## tetragonal MnFePt2 (P4/mmm)
DFT (PBEsol) results
remark: not the ground state; doubtful
density of states at the Fermi level: 1.256 states/eV per atom
mean Fermi velocity: 2.946 10⁵ m/s

## tetragonal Mg2SnCdO4 (P4/mmm)
DFT (PBE) results
remark: doubtful: it includes the strain energy of another functional's geometry
energy of formation: -1.6 eV per atom

## Ni11Zn2O13 (Immm)
PBE+U results
volume: 10 Å³ per atom

## cubic AlN (F-43m), +2.25% biaxial strain in the (111) plane
DFT (PBEsol) results
lowest optical phonon at the zone centre (negative if imaginary): 608.7 cm⁻¹
mean electronic relative permittivity: 4.722
long-wavelength refractive index (mean over directions): 2.173
birefringence (extraordinary less ordinary index): -0.023
measured: unstrained AlN (phase not stated): refractive index = 2.2 (single crystal, approximate, nearly constant over 400-600 nm); unstrained AlN (zinc blende, F-43m): electronic permittivity = 4.2

## rhombohedral NiHgAl4 (R-3m), -2% biaxial strain in the (0001) plane
MACE-MPA-0 (machine-learned potential) results
volume: 17 Å³ per atom

## orthorhombic Cs2CoSiO4 (Cmc2_1)
PBE+U results
volume: 19 Å³ per atom
measured: volume = 18.46 Å³/atom (diffraction)

## InGaAsP (Pmm2)
DFT (PBE) results
volume: 25 Å³ per atom

## orthorhombic Cd3SeTe2 (Imm2), +2.25% biaxial strain in the (001) plane
DFT (PBEsol) results
lattice constant a: 4.604 Å
lattice constant b: 13.80 Å
lattice constant c: 6.136 Å
density: 5.720 g/cm³
mean distance to the nearest neighbour: 2.710 Å
shortest distance from Se to its first shell of neighbours: 2.651 Å

## TiTaCo2Al8 (Imm2), +3% biaxial strain in the (001) plane
DFT (PBEsol) results
lattice constant a: 4.172 Å
lattice constant b: 7.041 Å
lattice constant c: 12.07 Å
density: 5.270 g/cm³
mean distance to the nearest neighbour: 2.621 Å
shortest distance from Ti to its first shell of neighbours: 2.666 Å

## Pb2SnHf3O9 (P-3m1)
SevenNet-0 (machine-learned potential) results
volume: 14 Å³ per atom

## MgCdS2 (R3m), -2% biaxial strain in the (0001) plane
PET-OMat-S (machine-learned potential) results
remark: without LO-TO splitting
top optical phonon: 330 cm⁻¹

## ScZnAlO4 (R3m), -3% biaxial strain in the (0001) plane, other dimensions held
MACE-MPA-0 (machine-learned potential) results
energy relative to the unstrained cell: 26.89 meV/atom
mean in-plane stress, positive in tension: -13.81 GPa

## cubic Sc3InN4 (Pm-3m), -0.8% biaxial strain in the (001) plane
mBJ results
remark: doubtful: the result may have an error that comes from the set-up or the analysis
mean electron mass: 0.46 electron masses

## monoclinic HgZnS2 (Cm), +0.75% biaxial strain in the (010) plane
DFT (PBEsol) results
energy relative to the unstrained cell: 0.732 meV/atom
mean in-plane stress, positive in tension: 0.776 GPa

## monoclinic LaYCu2O4 (C2/m)
DFT (PBE) results
lattice constant a: 11.61 Å
lattice constant b: 3.700 Å
lattice constant c: 6.432 Å
density: 5.119 g/cm³
mean distance to the nearest neighbour: 1.958 Å
β of the conventional cell: 100.4 °

## tetragonal IrNiCu4Ga4 (P4mm), -2.25% uniaxial strain along [001]
DFT (PBEsol) results
mean transverse strain: 1.088 %

## tetragonal HfSiO4 (I4_1md)
DFT (PBE) results
lowest optical phonon at the zone centre (negative if imaginary): -192.0 cm⁻¹
mean electronic relative permittivity: 4.321
long-wavelength refractive index (mean over directions): 2.079
birefringence (extraordinary less ordinary index): 0.074
measured: HfSiO4 (phase not stated): electronic permittivity = 3.8

## NbMo3N4 (P-6m2), +2% biaxial strain in the (10-10) plane, other dimensions held
r2SCAN meta-GGA results
mean distance to the nearest neighbour: 2.187 Å
shortest distance from N to its first shell of neighbours: 2.150 Å
longest distance from N to its first shell of neighbours: 2.289 Å

## tetragonal Ni8CO (P4/mmm)
DFT (PBEsol) results
density: 8.176 g/cm³
mean distance to the nearest neighbour: 1.979 Å
lattice constant a: 3.700 Å
lattice constant c: 7.382 Å
mean distance from the O site to its 6 nearest neighbours: 1.869 Å

## 2H-ScCuO2 (P6_3/mmc), +1.6% biaxial strain in the (0001) plane
DFT (PBE) results
lowest optical phonon at the zone centre (negative if imaginary): 50.74 cm⁻¹
mean electronic relative permittivity: 5.810

## cubic BaSrDyTaO6 (F-43m)
HSE06 hybrid DFT results
net moment: 0.5 μB per atom

## rhombohedral Sc2GaAlSe6 (R3)
DFT-LDA results
remark: doubtful: it includes the strain energy of another functional's geometry
energy of formation: -1.1 eV per atom

## ZrSi3O8 (P2/m)
DFT-LDA results
calculated band gap: 1.2 eV

## trigonal Au7In3Sn2Bi3 (P3m1)
DFT (PBE) results
lattice constant a: 4.621 Å
lattice constant c: 20.50 Å
density: 11.34 g/cm³
mean distance to the nearest neighbour: 2.899 Å
shortest distance from Au to its first shell of neighbours: 2.797 Å